DFT results

LaY5As6 [C2/m], (010) surface, 12.3 Å film by optB88-vdW => calculated bandgap energy 0.00 eV
GaAl2As2Sb [No. 44], (010) surface, slab thickness = 18.5 Å by HSE12s => calculated bandgap energy 1.17 eV
ScVB4 [No. 191], (11-20) surface, slab thickness = 9.1 Å by hybrid DFT (HSE06) => calculated bandgap energy 0.00 eV
Ti3IrRh2 [P4/mmm], (101) surface, 8.4 Å film by hybrid DFT (HSE06) => calculated bandgap energy 0.00 eV
HfTaPtS6 [Cm] by HSE06+D3(BJ) => calculated bandgap energy 0.00 eV
Ga2Al3P5 [No. 5], (100) surface, slab thickness = 17.3 Å by hybrid DFT (HSE06) => calculated bandgap energy 1.21 eV
YCuSTe [No. 14], (010) surface, slab thickness = 11.0 Å by hybrid DFT (HSE06) => calculated bandgap energy 1.11 eV
Mn3Fe6SiGe2 [Immm] by DFT (r2SCAN) => calculated bandgap energy 0.00 eV
Y2SnC [No. 194] by EV93 => calculated bandgap energy 0.00 eV
Ca2Zn3Al [No. 194], (10-10) surface, slab thickness = 4.8 Å by DFT (LDA) => calculated bandgap energy 0.00 eV
Ni2CuAl4 [No. 160], (11-20) surface, slab thickness = 6.9 Å by DFT (PBEsol) => calculated bandgap energy 0.00 eV
Pd4Co3CuO8 [No. 166] by hybrid DFT (HSE06) => calculated bandgap energy 0.00 eV
ZrCoNi6 [No. 123] by DFT (r2SCAN) => calculated bandgap energy 0.00 eV
Ca3Ga2O6 [No. 139], (101) surface, slab thickness = 7.4 Å by hybrid DFT (HSE06) => calculated bandgap energy 3.53 eV
Ti4CO [No. 109], (110) surface, slab thickness = 9.9 Å by DFT (r2SCAN) => calculated bandgap energy 0.00 eV
TiV2NiSi2 [R-3m], (11-20) surface, 3.7 Å film by r²SCAN+rVV10 => calculated bandgap energy 0.00 eV
BaAu2BiSb [P4/nmm], (100) surface, 7.4 Å film by DFT (PBEsol) => calculated bandgap energy 0.00 eV
Ag3Co3Al2 [No. 6] by hybrid DFT (HSE06) => calculated bandgap energy 0.00 eV
FrCs3H4O4 [P1] by hybrid DFT (HSE06) => calculated bandgap energy 4.94 eV
Ti3ZnN [No. 194], (10-10) surface, slab thickness = 4.9 Å by hybrid DFT (HSE06) => calculated bandgap energy 0.00 eV
Ir3Ga2Al [No. 123], (110) surface, slab thickness = 8.5 Å by DFT (r2SCAN) => calculated bandgap energy 0.00 eV
Ti3Pd3Ge2Si, (10-10)-cut slab, film thickness ~11 Å, plane indexed on the ordered lattice, Sn replacing the outermost Ge atoms by DFT (PBEsol) => calculated bandgap energy 0.00 eV
AcLaTl2Te4 [No. 10] by hybrid DFT (HSE06) => calculated bandgap energy 1.63 eV
Ag4Zn2SnSiO8 [No. 1] by hybrid DFT (HSE06) => calculated bandgap energy 1.69 eV
Ti2VMo2, (0001)-cut slab, around 14 Å in thickness, indices relative to the ordered structure's axes by hybrid DFT (HSE06) => calculated bandgap energy 0.00 eV
distrontium cuprate [No. 71] by DFT (PBEsol) => calculated bandgap energy 0.00 eV; vs expt.: band gap = 1.5 eV (single-chain cuprate)
YNi2Ga [R-3m] by hybrid DFT (HSE06) => calculated bandgap energy 0.00 eV
A15 trichromium silicide by hybrid DFT (HSE06) => calculated bandgap energy 0.00 eV; vs expt.: band gap = 0 eV (A15, metallic, no gap)
RbK2H2F [No. 139] by DFT (PBEsol) => calculated bandgap energy 3.62 eV
Al2In2BN2As3 [Pm] by TM => calculated bandgap energy 0.00 eV
AgGe2P3 [No. 9] by DFT (r2SCAN) (remark: doubtful: the gap is so narrow that the bands may be crossed or inverted) => calculated bandgap energy 0.04 eV
calcium ruthenium trioxide [No. 62], (001) surface, slab thickness = 7.9 Å by DFT (PBEsol) (remark: doubtful) => calculated bandgap energy 0.00 eV; vs expt.: bulk CaRuO3 (Pnma): band gap = 0 eV (a metal, no gap)